According to r2SCAN+D3(BJ), a freestanding sheet of monoclinic BiSb$_3$Se$_3$Te$_3$ (space group Cm, #8) (1 layer) has an average nearest-neighbour interatomic distance of 2.884 angstrom, a height difference Δz between the highest and lowest atoms of 7.442 angstrom, a cell length a of 4.159 angstrom and a b-axis length of 7.200 angstrom. According to BLYP, the neutral Ta vacancy in trigonal TaMoN$_2$ (space group P$\bar{3}$m1, #164) (36-atom cell) has a density of electronic states g(E) within roughly 0.4 eV on either side of the Fermi level of 0.324 states/eV per atom. According to PBEsol, a (10$\bar{1}$0) surface slab of SnCu (about 7 Å thick, with Al for the outermost Sn) has a work function Φ of 4.25 eV. According to LDA, TaNb3P4 (space group C2) (remark: doubtful: it includes the strain energy of another functional's geometry) has a formation energy per atom of -1.10 eV per atom. According to r2SCAN+D3(BJ), CsKF2 (space group P4/mmm) has a conduction-band effective mass of 0.49 m_e. At the PBE level, tetragonal TiNbRu$_2$ (110) (space group P4/mmm, #123) (8.7 Å film) shows a work function Φ of 4.44 eV. At the PET-MAD-S 1.6 (machine-learned potential) level, monoclinic Al$_2$PSb (space group C2, #5) shows a V/N of 24.7 Å^3/atom. At the PBEsol level, the (110) surface of HfTiO4 (space group Pmc21) (10.7 Å film) shows an average nearest-neighbour interatomic distance of 1.873 angstrom, a slab thickness between the outermost nuclei of 9.366 angstrom and a shortest interatomic distance d$_{min}$ of 1.783 angstrom. At the PBE level, a neutral Bi-on-Mn antisite defect in a sheet of MnBi$_2$Te$_4$ (28-atom cell) shows a work function Φ of 3.11 eV. At the revPBE level, the (111) surface of Cu2O (space group Pn-3m) (7.3 Å film) shows an electron affinity of 4.00 eV. As measured, Cu2O (cuprite, Pn-3m) has an electron affinity of 3.3 eV (approximate). According to PBE, the (11-20) surface of rhombohedral LaGaO3 (space group R-3c) (11.2 Å film) has an electron affinity of 3.53 eV. At the HSEsol level, a Ni atom occupying a Li lattice site (site 3 of 3) in rhombohedral Li$_7$TaO$_6$ (space group R3, #146) (14.3% Ni) shows a calculated energy gap between occupied and unoccupied states of 0.000 eV, a net spin magnetic moment per cell of 1 Bohr magnetons and a highest spin moment of any atom of 1.048 Bohr magnetons. At the LDA level, hexagonal WSTe (space group P6$_3$mc, #186) shows a calculated smallest valence-to-conduction band gap at the same k-point of 1.437 eV. At the PBE level, trigonal MgCdZnO$_3$ (11$\bar{2}$0) (space group P3m1, #156) (4.7 Å film) shows an average nearest-neighbour interatomic distance of 1.945 angstrom, a slab thickness between the outermost nuclei of 3.744 angstrom and a shortest interatomic distance d$_{min}$ of 1.817 angstrom. According to HSE06, tetragonal AgO$_4$I (100) (space group I$\bar{4}$2m, #121) (13.0 Å film) (remark: doubtful: the step to a band edge, which was taken from another method's bands, may not hold here) has a calculated smallest valence-to-conduction band gap at the same k-point of 1.515 eV. At the HSE06@PBE level, rock-salt lithium bromide shows a calculated largest energy gap near the Fermi level of 6.288 eV and a calculated energy gap between occupied and unoccupied states of 6.288 eV. When LiBr (Fm-3m) is measured, the optical gap is 7.2 eV (lowest absorption peak). According to PBE, a (001) film of RbBH4 (about 10 Å thick (on the ordered crystal's own axes), with F for the outermost H) has an electron affinity of 1.06 eV. According to r2SCAN, Sn5Si3 (space group Cm) has a cell length a of 16.14 angstrom, a b-axis length of 4.328 angstrom, a unit-cell parameter c of 7.509 angstrom and a β (conventional cell) of 117.6 °. According to PBEsol, trigonal MgZnO$_2$ (11$\bar{2}$0) (space group P3m1, #156) (4.9 Å film) has a γ$_{surf}$ of 1.26 J/m². At the LAK level, baddeleyite-type hafnium(IV) oxide (001) (7.8 Å film) shows an electron affinity of 2.92 eV. Experiment gives HfO2 (phase not stated) an electron affinity of 2.7 eV. At the PBE level, a Bi atom occupying a Zr lattice site in hexagonal ZrSiC$_2$ (space group P6$_3$mc, #186) (1 in 8) shows a calculated largest energy gap near the Fermi level of 0.261 eV and a calculated energy gap between occupied and unoccupied states of 0.000 eV. At the PBE level, trigonal HfTaNb$_2$N$_4$ (11$\bar{2}$0) (space group P3m1, #156) (7.5 Å film) shows a work function Φ of 3.98 eV. According to PBEsol, tetragonal In$_4$AsP$_2$N (space group P$\bar{4}$2m, #111) has a calculated band-gap energy of 0.00 eV. At the LDA level, monoclinic indium digermanate (110) (16.0 Å film) (remark: doubtful: it includes the strain energy of another functional's geometry) shows a γ$_{surf}$ of 1.27 J/m².